Task: estimate the revTPSS result for BiOPSr4 (space group I4mm, No. 107).
Answer: volume 29.6 Å³/atom

Task: estimate the HSE06 result for BrCl14Sb3 (space group I4/m, No. 87).
Answer: formation energy -0.61 eV atom⁻¹

Q: What does PET-OMAD-S (machine-learned potential) give for Pb3YTe4 (space group Cmmm) (remark: doubtful: it relaxed to a cell whose proportions differ from the given one's by over 8%)?
A: The formation energy is -0.61 eV atom⁻¹.

Task: estimate the v2-sregTM result for Hf3STe5 (space group P3m1, No. 156).
Answer: theoretical bandgap energy 0.00 eV

Q: What does r²SCAN give for O8Ti5Zr (space group Cmmm, No. 65)?
A: The lattice parameter a is 5.922 Å, the cell parameter along the b axis is 8.312 Å, the cell length c is 5.907 Å, the density is 5.238 g/cm³ and the average nearest-neighbor distance is 2.072 Å.

Q: What does r²SCAN give for BaSnO3 (space group Pm-3m) (at 12 GPa)?
A: The ν_VRH is 0.259, the longitudinal wave velocity of the polycrystalline aggregate is 7.048 km/s, the isotropic aggregate VS is 4.018 km/s and the Debye temperature derived from elastic moduli is 561.8 K.
Experimentally, BaSnO3 (Pm-3m) at ambient pressure has a Poisson's ratio of 0.221 (polycrystal, 95% dense, ultrasonic pulse-echo), a longitudinal speed of sound of 6.373 km/s (polycrystal, 95% dense, ultrasonic pulse-echo), a transverse speed of sound of 3814 m/s (ceramic, 95% dense, ultrasonic pulse-echo) and a Debye temperature of 522 K (ceramic, from elastic constants, 95% dense, ultrasonic pulse-echo).

Q: What does r²SCAN give for Ba3PbO4 (space group Amm2)?
A: The strong-absorption edge at α = 10 × 10⁴ cm⁻¹ is 3.197 eV, the R(589 nm) is 16.37 %, the real part of the complex refractive index at 589 nm is 2.359, the extinction coefficient κ (λ = 589 nm) is 0.000, the real part of the complex refractive index at 193 nm is 1.732 and the extinction coefficient κ (λ = 193 nm) is 0.867.

Task: estimate the Stillinger-Weber (force field) result for Cd3HgS2Te2 (space group Pm, No. 6).
Answer: volume 29.1 Å³/atom

Q: What does r²SCAN+D4 give for CO2 (space group Pa-3, No. 205) (at 4 GPa)?
A: The volume is 11.3 Å³/atom.
In experiments on CO2 (Pa-3) at ambient pressure, the volume is 14.82 Å³/atom (150 K, diffraction).

Q: What does HSE06 give for F6MgTi (space group P-31c, No. 163)?
A: The theoretical minimum direct band gap is 7.036 eV.

Q: What does r²SCAN+D3(BJ) give for C10H18Br2N4S2Sn (space group P-1)?
A: The lowest optical-branch frequency at the BZ center (negative for an imaginary mode) is 36.65 cm^-1.

Q: What does M06-SX give for BiInO8Ta2 (space group I-4, No. 82)?
A: The theoretical minimum direct band gap is 4.822 eV.